Calculated properties

formula & symmetry & system & method & remark & result & experiment \\
\hline
BeCdGeS4 & I-4, tetragonal & - & DFT-PBEsol & - & elastic Debye temperature 320.4 K & - \\
WRh2Al & I4/mmm, tetragonal & same cell size and shape as TaRh2Al & optPBE-vdW & - & density of states within about 0.2 eV of the Fermi level 0.956 states/eV per atom; mean Fermi velocity 2.806 10⁵ m/s; Drude plasma energy (mean over directions) 4.453 eV; Drude plasma energy (in the basal plane) 4.615 eV; Drude plasma energy (along c) 4.109 eV; resistivity times mean free path, ρλ (mean over directions) 8.440 10⁻¹⁶ Ω m² & - \\
Hf2ZrGa3Al6 & Fmmm, orthorhombic & (001) in-plane biaxial strain of +1.6% & MS-B86bl & - & density of states within about 0.4 eV of the Fermi level 0.311 states/eV per atom; energy relative to the unstrained cell 7.631 meV/atom; mean in-plane stress, positive in tension 4.251 GPa & - \\
LiAg2NbSe4 & P-42m, tetragonal & - & DFT-HSE06 & - & energy of formation -0.8 eV/atom & - \\
LaCa4Mg & P4/mmm, tetragonal & - & DFT-PBEsol & - & bulk modulus 21 GPa & - \\
SnZr2S3Se3 & P3m1, trigonal & - & rVV10 & without LO-TO splitting & top optical phonon 311 cm-1 & - \\
Co2SbAsS2 & P21 & - & DFT (LDA) & - & volume 15 Å³/atom & - \\
YCuSnS3 & Ama2, orthorhombic & - & DFT-PBEsol & - & lattice constant a 10.09 Å; lattice constant b 12.68 Å; lattice constant c 3.880 Å; density 4.914 g/cm³; mean distance to the nearest neighbour 2.447 Å; mean distance from S to its nearest neighbour 2.312 Å & - \\
Ba4SiGeO8 & Pmn21, orthorhombic & at 8 GPa & PBE0-1/3 & - & computed band gap 8.2 eV & - \\
AuCu2VSe4 & P-42m, tetragonal & - & DFT-r2SCAN & - & energy of formation -0.5 eV/atom & - \\
Ge3N4 & I-43d, cubic & - & DD-r2SCANH & - & computed band gap 3.9 eV & - \\
NbAl & Cmmm & - & DFT-PBEsol & - & volume 16 Å³/atom & - \\
SnHgSe2 & P63mc, hexagonal & - & vdW-DF2 & - & hole mass (harmonic mean over directions) 0.890 m_e & - \\
MoPt3Al2 & P4/mmm, tetragonal & same cell size and shape as MoRh3Al2 & WC & - & density of states within about 0.2 eV of the Fermi level 0.638 states/eV per atom & - \\
Li7TaO6 & R3, rhombohedral & (11-20) in-plane biaxial strain of -1.5% & DFT-PBEsol & - & volume 9 Å³/atom & - \\
NbAgCo3Ni & R3m & +1.5% biaxial strain in the (0001) plane & DFT-HSE06 & doubtful: the cells may be in different spin or electronic states, so their differences needn't come from the stated change & lowest optical phonon at the zone centre (negative if imaginary) 97.28 cm⁻¹ & - \\
La2AgIn3 & Cm, monoclinic & - & DFT-HSE06 & - & density of states within about 0.2 eV of the Fermi level 0.562 states/eV per atom & - \\
ordered Cd0.2Zn0.8S & R3m, rhombohedral & - & DFT-HSE06 & - & computed band gap 2.7 eV & Cd0.2Zn0.8S (alloy, F-43m): band gap = 3.25 eV (film, 190 nm, optical absorption) \\
SbN9 & R-3, rhombohedral & at 8 GPa & evGW@r2SCAN & - & computed smallest direct gap 3.944 eV & - \\
CaInCl3 & Cmcm & - & DFT-r2SCAN & - & hole mass (harmonic mean over directions) 1.653 m_e & - \\
Li2AgZn & P4/mmm & at 6 GPa & DFT-r2SCAN & - & lowest optical phonon at the zone centre (negative if imaginary) 118.4 cm⁻¹ & - \\
TiNi3In2 & P4/mmm & - & DFT-PBEsol & - & phonon-limited resistivity at 300 K 23 μΩ cm & - \\
KCaBN2 & I-4m2, tetragonal & - & PET-MAD-S 1.6 (machine-learned potential) & doubtful: the cell is unstable against strain in DFT & elastic constant C11 43.85 GPa; elastic constant C12 75.17 GPa; elastic constant C13 34.51 GPa; elastic constant C33 63.12 GPa; elastic constant C44 -5.95 GPa & - \\
WMo3Se4Te4 & P3m1, trigonal & applied [1-100]–[11-20] shear of +2.25% & revPBE0+SOC & - & computed band gap 1.1 eV & - \\